{"compound": "CH8AsN3O4", "space_group": "P21/c, no. 14", "system": "at a pressure of 4 GPa", "method": "DSH", "calculated energy gap [eV]": 7.96}
{"compound": "ordered Mg0.5Cd0.5S0.75Se0.25", "space_group": "Pmm2, no. 25", "method": "r2SCAN", "remark": "doubtful", "hole effective mass (harmonic mean over directions) [m_e]": 0.522}
{"compound": "ordered Zn0.5Cd0.25Hg0.25Se", "space_group": "I-42m, no. 121", "method": "mTASK", "hole effective mass (harmonic mean over directions) [m_e]": 0.286}
{"compound": "MgTiO3 (magnesium metatitanate)", "space_group": "P4mm, no. 99", "experiment": "MgTiO3 (R-3): band gap 3.7 eV (298 K)", "method": "PBEsol", "calculated energy gap [eV]": 2.83}
{"compound": "Ba2AuO2F", "space_group": "R-3m", "method": "PBEsol", "VRH shear modulus G [GPa]": 11.01, "Young's modulus E in the Hill approximation [GPa]": 30.65, "second-order elastic constant C11 [GPa]": 79.61, "second-order elastic constant C12 [GPa]": 56.74, "second-order elastic constant C13 [GPa]": 38.58}
{"compound": "FeAl (iron monoaluminide)", "space_group": "Pm-3m, no. 221", "experiment": "ordered moment 0 μB (for Fe)", "method": "HSE06", "remark": "doubtful: the cells may be in different spin or electronic states, so their differences needn't come from the stated change", "DOS near E_F (about ±0.2 eV) [states/eV per atom]": 0.787, "spin polarisation of the electronic states near the Fermi level [%]": -85.59, "maximum site-projected spin moment [Bohr magnetons]": 1.043}
{"compound": "BaPd", "space_group": "Pnma, no. 62", "method": "SevenNet-l3i5 (machine-learned potential)", "ΔH_f [eV atom⁻¹]": -0.56}
{"compound": "Ba3ScAlO6", "space_group": "Cmmm, no. 65", "method": "SevenNet-l3i5 (machine-learned potential)", "VRH shear modulus G [GPa]": 48.39, "Young's modulus E in the Hill approximation [GPa]": 124.3, "highest Γ-point phonon frequency of the simulation cell [cm-1]": 641.0, "total energy with respect to the Cmcm-ordered phase [meV/atom]": 1.108, "VRH Poisson's ratio": 0.284, "polycrystalline longitudinal sound velocity [km s⁻¹]": 5.453}
{"compound": "La2Y4Au4ZnAgIn6", "space_group": "Imm2", "method": "r2SCAN", "DOS near E_F (about ±0.4 eV) [states/eV per atom]": 0.442}
{"compound": "Fe2Co2Pt4Ni5", "space_group": "Cm", "method": "PBEsol", "V/N [Å^3/atom]": 12.2}
{"compound": "VSe2 (vanadium diselenide)", "space_group": "P-3m1, no. 164", "system": "ISPIN = 1", "method": "LDA", "V/N [Å^3/atom]": 18.2}
{"compound": "ScPtNiCu", "space_group": "Pmmm, no. 47", "method": "WC", "remark": "doubtful: it includes the strain energy of another functional's geometry", "ΔH_f [eV atom⁻¹]": -0.66}